DFT results

Q: What does r²SCAN give for Zr<sub>8</sub>O<sub>3</sub>N<sub>2</sub> in C2/m?
A: The bulk modulus B is 183 GPa.

Task: estimate the r2SCAN+U+rVV10 result for Al<sub>2</sub>CuSi<sub>4</sub>O<sub>12</sub> in P-1.
Answer: bulk modulus B 57 GPa

Q: What does r2SCAN+rVV10 give for GdMg<sub>3</sub>BeB<sub>7</sub>F<sub>32</sub> in P1?
A: The bulk modulus B is 34 GPa.

Task: estimate the r²SCAN result for NiCoMnGe in F-43m.
Answer: bulk modulus B 176 GPa

Task: estimate the r2SCAN+rVV10 result for SnZnS<sub>2</sub>Cl<sub>2</sub> in P-3m1.
Answer: bulk modulus B 31 GPa

Q: What does r²SCAN give for Ir32ZnAl31 in Im-3m?
A: The bulk modulus B is 252 GPa.

Q: What does r²SCAN give for In<sub>2</sub>Ca<sub>3</sub>Te<sub>4</sub> in P-3m1?
A: The bulk modulus B is 34 GPa.

Task: estimate the r2SCAN+rVV10 result for AlGeTe in P3m1.
Answer: bulk modulus B 32 GPa

Q: What does r2SCAN+rVV10 give for MoTlO<sub>3</sub> in Pm-3m?
A: The bulk modulus B is 213 GPa.

Q: What does r2SCAN+D4 give for Sc<sub>4</sub>Se<sub>3</sub>SCl<sub>4</sub> in Cmm2?
A: The bulk modulus B is 29 GPa.

Q: What does r²SCAN give for Rb2PtTeO5 in Cmcm?
A: The bulk modulus B is 77 GPa.

Task: estimate the r²SCAN result for AlZnAsTe in P-42<sub>1</sub>m.
Answer: bulk modulus B 61 GPa

Q: What does r²SCAN give for YB<sub>3</sub>C<sub>3</sub> in Pm-3n?
A: The bulk modulus B is 263 GPa.

Q: What does r2SCAN+rVV10 give for BaSi2 in Fd-3m?
A: The bulk modulus B is 39 GPa.
When BaSi2 (Pnma) is measured, the bulk modulus is 27.94 GPa (powder, high-pressure X-ray diffraction).

Q: What does r²SCAN give for Hf<sub>8</sub>PdAs<sub>4</sub>Te<sub>8</sub> in R-3m?
A: The bulk modulus B is 58 GPa.

Q: What does r²SCAN give for RuCa<sub>3</sub>LiO<sub>6</sub> in R-3c?
A: The bulk modulus B is 114 GPa.

Q: What does r²SCAN give for TiIn<sub>2</sub>ZnO<sub>6</sub> in Pmmn?
A: The bulk modulus B is 177 GPa.

Task: estimate the r2SCAN+rVV10 result for W<sub>2</sub>BiO<sub>7</sub> in I4/mmm.
Answer: bulk modulus B 89 GPa

Task: estimate the r²SCAN result for MnCrTaSi<sub>6</sub> in I4mm.
Answer: bulk modulus B 188 GPa

Q: What does r²SCAN give for Ta<sub>6</sub>InCs<sub>5</sub>F<sub>36</sub> in P1?
A: The bulk modulus B is 13 GPa.

Q: What does r²SCAN give for TaLu<sub>3</sub>O<sub>7</sub> in C222<sub>1</sub>?
A: The bulk modulus B is 160 GPa.

Q: What does r2SCAN+D4 give for PtY<sub>6</sub>Te<sub>5</sub> in P-3m1?
A: The bulk modulus B is 64 GPa.

Q: What does r²SCAN give for Tc<sub>2</sub>MoB in Cmcm?
A: The bulk modulus B is 325 GPa.

Q: What does r²SCAN give for RuMoSi in Pnma?
A: The bulk modulus B is 268 GPa.

Task: estimate the r2SCAN+rVV10 result for chalcopyrite GaLiTe<sub>2</sub> in I-42d.
Answer: bulk modulus B 32 GPa

Task: estimate the r²SCAN result for Ir<sub>2</sub>AcSi<sub>2</sub> in P2<sub>1</sub>/c.
Answer: bulk modulus B 149 GPa

Task: estimate the r2SCAN+U+rVV10 result for Fe<sub>3</sub>Na<sub>4</sub>Ge<sub>3</sub>O<sub>12</sub>Cl in P-43n.
Answer: bulk modulus B 51 GPa

Task: estimate the r²SCAN result for Ir<sub>6</sub>Mn<sub>7</sub>NaAs in P4/nmm.
Answer: bulk modulus B 123 GPa

Q: What does r²SCAN give for Pt<sub>8</sub>Ge in I4/mmm?
A: The bulk modulus B is 255 GPa.

Q: What does r²SCAN give for Zn<sub>3</sub>Ru in I4/mmm?
A: The bulk modulus B is 152 GPa.

Q: What does r2SCAN+rVV10 give for CuZn2ScO4 in P-3m1?
A: The bulk modulus B is 154 GPa.

Task: estimate the r²SCAN result for Zr3Co34Ga33 in P4/m.
Answer: bulk modulus B 172 GPa